Computed values

formula	space group	system	method	remark	result	measured
rock-salt MgTe	-	-	DFT-HSE06	-	calculated band gap 1.04 eV	MgTe (phase not stated): band gap 3.49 eV
marcasite FeS2	Pnnm	at 4 GPa	DFT-PBEsol	without LO-TO splitting	top optical phonon 497 cm⁻¹	FeS2 (Pnnm) at ambient pressure: highest zone-centre phonon 455 cm⁻¹ (Raman scattering)
ZnCd₂Se₃	P3m1	-	DFT-PBEsol	without LO-TO splitting	top optical phonon 218 cm⁻¹	-
Heusler TiCo2Al	Fm-3m	-1% uniaxial strain along [110]	PBEsol+DMFT	-	largest lasting moment of a d shell in the paramagnet 0.350 μB; largest instantaneous moment of a d shell 1.582 μB; mass enhancement of the quasiparticles 1.659	-
Al₄N₂PAs	P3m1	-	r2SCAN-L	-	volume 15.4 Å³ per atom	-
Ti₂HfGeO₈	Pmmm	-	DFT-PBEsol	-	volume 10.7 Å³ per atom	-
K₂FrF₃	P-3m1	-1.2% uniaxial strain parallel to [0001]	DFT-r2SCAN	without LO-TO splitting	top optical phonon 270 cm⁻¹	-
SnAg₂S₂Te	Cmc2₁	-	optB88-vdW	doubtful: it includes the strain energy of another functional's geometry	energy of formation -0.22 eV per atom	-
AuTiZr	I4mm	-	DFT-HSE06	-	volume 19.0 Å³ per atom	-
Sn₂ZrHf₃C₂	P3m1	-	DFT-r2SCAN	-	resistivity from phonons at 300 K (in the basal plane) 13.50 μΩ cm; resistivity from phonons at 300 K (along c) 37.71 μΩ cm; electron-phonon coupling constant λ 0.364; electrons' mean free path at 300 K 8.969 nm	-
Zn₃Sr₂BaO₆	C2	-	DFT-HSE06	-	volume 15.8 Å³ per atom	-
RhIrCoW	I-4m2	-	DFT-PBEsol	-	bulk modulus 316 GPa	-
KB₂TaO₆	R-3	-	DFT (LDA)	-	calculated band gap 3.15 eV	-
AlIn₃As₄	P3m1	-	DFT (LDA)	without LO-TO splitting	top optical phonon 352 cm⁻¹	-
In₄PAsSb₂	Pmm2	(001) biaxial strain, ε = -0.5%	optPBE-vdW	without LO-TO splitting	top optical phonon 267 cm⁻¹	-
AuLaSe₂	Pnnm	(010) biaxial strain, ε = -3%	DFT-HSE06	without LO-TO splitting	top optical phonon 232 cm⁻¹	-